Q: What does DFT-r2SCAN give for cubic perovskite BaNbO3?
A: The volume is 13.8 Å³/atom.
In experiments on it, the volume is 13.18 Å³/atom (diffraction).